First-principles data

ZrSeTe in I2_12_12_1, orthorhombic was studied in vdW-DF3-opt1 (remark: doubtful: it relaxed to a cell whose proportions differ from the given one's by over 8%), where its calculated band gap equals 0.81 eV. Zr3TaIn2C2 in P3m1, trigonal was studied in WC, where its density of states within about 0.2 eV of the Fermi level equals 0.352 states/eV per atom. ZrIr3Ge4 in Pm, monoclinic was studied in DFT-PBEsol, where its density of states within about 0.2 eV of the Fermi level equals 0.427 states/eV per atom. Within DFT-PBEsol, ordered CoPdGe0.5Si0.5 in P4mm, tetragonal (remark: without LO-TO splitting) is found to have a highest zone-center phonon of 430 cm-1. Within hybrid DFT (HSE06), ordered Mg0.25Zn0.75Se in Cm, monoclinic (Cm order with 46% unlike pairs) is found to have a density of 4.644 g/cm³, a mean distance to the nearest neighbour of 2.481 Å, a lattice constant a of 13.34 Å, a lattice constant b of 8.149 Å, a lattice constant c of 9.706 Å and a β of the conventional cell of 133.3 °. Within hybrid DFT (HSE06), CdSiSe in P3m1 (at 1 GPa) is found to have a density of states within about 0.2 eV of the Fermi level of 0.286 states/eV per atom and a mean Fermi velocity of 8.982 10⁵ m/s. Co3Ru in P-6m2, hexagonal was studied in PBEsol+DMFT, where its largest lasting moment of a d shell in the paramagnet equals 0.734 μB, its largest instantaneous moment of a d shell equals 1.615 μB and its mass enhancement of the quasiparticles equals 1.919. AgIn2F7 in R-3m, rhombohedral was studied in SevenNet-0 (machine-learned potential), where its elastic constant C44 equals 18.94 GPa, its Poisson's ratio (Hill average) equals 0.400, its longitudinal speed of sound in a polycrystal equals 4.189 km/s, its transverse speed of sound in a polycrystal equals 1.707 km/s and its elastic Debye temperature equals 238.7 K. Within SCAN, MoReSe4 in P21/m is found to have a calculated band gap of 0.00 eV. Within HSE06+D3(BJ), ordered Zr0.2Ti0.8O2 in P-3m1, trigonal is found to have a calculated smallest direct gap of 4.118 eV. In experiments on Zr0.2Ti0.8O2 (I41/amd), the band gap is 3.29 eV (nanostructure, UV/vis spectroscopy). Within AM05, URuGa in P-62m, hexagonal (+2.25% uniaxial strain along [0001]) is found to have a density of states within about 0.2 eV of the Fermi level of 1.790 states/eV per atom, a spin polarisation near the Fermi level of 50.12 % and a largest spin moment on one atom of 1.392 μB. SrMg2Ti2O7 in P1 (Cm order with 67% unlike pairs) was studied in hybrid DFT (HSE06), where its energy relative to the Imm2 order equals 126.0 meV/atom. As2Te3 in C2/m, monoclinic was studied in vdW-DF2, where its volume equals 33.5 Å³/atom. Within hybrid DFT (HSE06), Mg3Pb3Se5Te in P3m1, trigonal is found to have a formation energy of -0.84 eV/atom. Cu5In2 in Cccm, orthorhombic was studied in DFT (r2SCAN), where its formation energy equals -0.01 eV/atom. Within DFT-PBEsol, FeCo6Ga3 in P2_1/m, monoclinic is found to have a longitudinal speed of sound in a polycrystal of 5.772 km/s, a transverse speed of sound in a polycrystal of 2.896 km/s and an elastic Debye temperature of 431.9 K.